Crystal  Symmetry  System  experimental value  Functional  Remark  Result
VFe  Pm-3m  -  -  DFT (r2SCAN)  doubtful  formation energy -0.06 eV/atom
WVSe3Te  No. 156  -  -  r²SCAN+D3(BJ)  -  formation energy -0.59 eV/atom
stannite-type Cu2CdSiTe4  -  +1% isotropic strain within the (001) plane  -  DFT-PBEsol  without LO-TO splitting  highest zone-center phonon 345 cm-1
RbK4AgSb2  R-3m  -  -  PBEsol+D4+SOC  -  volume 36.0 Å³/atom
Zr2N2S  No. 164  -0.8% uniaxial deformation along [0001]  unstrained Zr2N2S (P-3m1): volume = 14.43 Å³/atom (diffraction)  DFT (r2SCAN)  -  volume 14.5 Å³/atom
Ga2NAs  No. 156  +1% isotropic strain within the (0001) plane  -  DFT-PBEsol  -  resistivity times mean free path, ρλ (along c) 82.30 10⁻¹⁶ Ω m²; energy relative to the unstrained cell 1.962 meV/atom; mean in-plane stress, positive in tension 1.885 GPa
Zr3HfTi2Ge2Si  Amm2  -  -  rMS-RPBEl  -  density of states within about 0.4 eV of the Fermi level 0.676 states/eV per atom; energy of mixing from Zr3Ti3Ge2Si and Zr3Hf3Ge2Si in the P-62m structure 6.248 meV/atom
BaMgGa3  No. 119  -  -  HISS  without LO-TO splitting  highest zone-center phonon 232 cm-1
MgZnCd2Te4  No. 8  +1.5% isotropic strain within the (010) plane  -  DFT-PBEsol  doubtful  static dielectric constant 11.0
GaAl2N3  P31m  -  -  DFT-PBEsol  without LO-TO splitting  highest zone-center phonon 711 cm-1
Ta3Hg  No. 223  -  -  HISS  -  calculated band gap 0.00 eV
MgCdSTe  P3m1  +1% uniaxial strain along [0001]  -  hybrid DFT (HSE06)  -  lattice constant a 4.345 Å; lattice constant c 7.156 Å; density 4.207 g/cm³; mean distance to the nearest neighbour 2.564 Å; shortest distance from S to its first shell of neighbours 2.446 Å; longest distance from S to its first shell of neighbours 2.623 Å
BaZrO3  No. 140  [110]–[001] shear strain: +4.5%  unstrained BaZrO3 (cubic perovskite, Pm-3m): highest zone-centre phonon = 516 cm⁻¹ (single crystal, infrared reflectivity with Kramers-Kronig analysis)  DFT (r2SCAN)  without LO-TO splitting  highest zone-center phonon 795 cm-1
LaAl3  Pm-3m  -  -  DFT-PBEsol  -  electron-phonon coupling constant λ 0.430; electrons' mean free path at 300 K 9.182 nm
RbAuSe2O8  No. 2  -  -  DFT-PBEsol  -  calculated band gap 2.06 eV
KCaYF6  P-6  -  -  DFT (r2SCAN)  -  volume 13.2 Å³/atom
LuAgSn  No. 186  -  -  DFT-PBEsol  -  volume 22.1 Å³/atom
ordered Ge0.2Si0.8  No. 119  P = 1.5 GPa  -  MS1  -  volume 20.3 Å³/atom
ZnIn3PTeSe3  P1  -  -  hybrid DFT (HSE06)  -  density 5.173 g/cm³; mean distance to the nearest neighbour 2.521 Å; lattice constant a 5.920 Å; lattice constant b 7.153 Å; lattice constant c 7.264 Å; mean distance from Te to its 3 nearest neighbours 2.745 Å
MnIrPtAl  F-43m  -  -  WC  -  density of states within about 0.2 eV of the Fermi level 0.550 states/eV per atom; mean Fermi velocity 4.019 10⁵ m/s; spin polarisation near the Fermi level -27.32 %; largest spin moment on one atom 3.628 μB
CdAl2SeTe3  No. 1  -  -  DFT-PBEsol  -  volume 30.1 Å³/atom
HfNbVN3  No. 8  -  -  PET-OMAD-S (machine-learned potential)  -  lowest optical phonon at the zone centre (negative if imaginary) 168.1 cm⁻¹
CoCu4  C2/m  -  -  DFT (r2SCAN)  -  magnetic moment 0.37 μB/atom
CsLiS  No. 166  -  -  DFT-PBEsol  doubtful  static dielectric constant 8.5
Ba4SiGeS4Se4  No. 6  -  -  DFT (LDA)  -  hole mass (harmonic mean over directions) 0.764 m_e
Ac2O2Se  No. 164  -  -  DFT-PBEsol  -  static dielectric constant 14.6
SrSn2SbAs  No. 12  -  -  DFT (r2SCAN)  -  volume 30.5 Å³/atom
Ti2LiSb3  P-4m2  on the lattice of Ti2ZnSb3  -  DFT-PBEsol  -  resistivity at 300 K 81.9 μΩ cm
Hf2CrN3  No. 71  -  -  BLYP+SOC  -  density of states within about 0.2 eV of the Fermi level 0.313 states/eV per atom; largest spin moment on one atom 2.353 μB; largest orbital moment on one atom, in size 0.010 μB
Cs2Rb2TeHI  No. 44  -  -  DFT (r2SCAN)  -  hole mass (harmonic mean over directions) 1.563 m_e; highest zone-centre vibration of the computed cell 683.8 cm⁻¹; energy of mixing from Cs4TeHI and Rb4TeHI in the I4mm structure 7.525 meV/atom
Ta2Cu  No. 69  -  -  DFT-PBEsol  without LO-TO splitting  highest zone-center phonon 209 cm-1
TaRu2Cu  No. 119  lattice parameters set to TaRu2Pt values  -  r²SCAN+rVV10  -  density of states within about 0.2 eV of the Fermi level 0.758 states/eV per atom; mean Fermi velocity 3.197 10⁵ m/s; spin polarisation near the Fermi level 16.43 %; largest spin moment on one atom 0.835 μB